{"compound": "Hf2Zr3N4", "space_group": "P-3m1", "method": "GGA-PBEsol", "average volume per atom [A^3/atom]": 13}
{"compound": "Co2TaSi2", "space_group": "I4/mmm", "system": "-2.4% biaxial strain in the (100) plane", "method": "r²SCAN", "average volume per atom [A^3/atom]": 12}
{"compound": "Sr3GeO5", "space_group": "P-43m", "method": "MACE-MPA-0 (machine-learned potential)", "average volume per atom [A^3/atom]": 17}
{"compound": "VAu2", "space_group": "C2/m", "method": "r²SCAN", "average volume per atom [A^3/atom]": 16, "measured": "VAu2 (Cmcm): volume = 15.93 Å³/atom (diffraction)"}
{"compound": "BaVCoP2", "space_group": "I-4m2", "method": "r²SCAN", "remark": "doubtful", "average volume per atom [A^3/atom]": 19}
{"compound": "HgZn3S3Te", "space_group": "P3m1", "method": "r²SCAN", "average volume per atom [A^3/atom]": 23}
{"compound": "ReW3O12", "space_group": "Im-3m", "method": "PBEsol+U", "average volume per atom [A^3/atom]": 14}
{"compound": "IrPt2PdSi4", "space_group": "Pm", "system": "-2.4% uniaxial strain along [001]", "method": "PET-OMAD-S (machine-learned potential)", "average volume per atom [A^3/atom]": 14}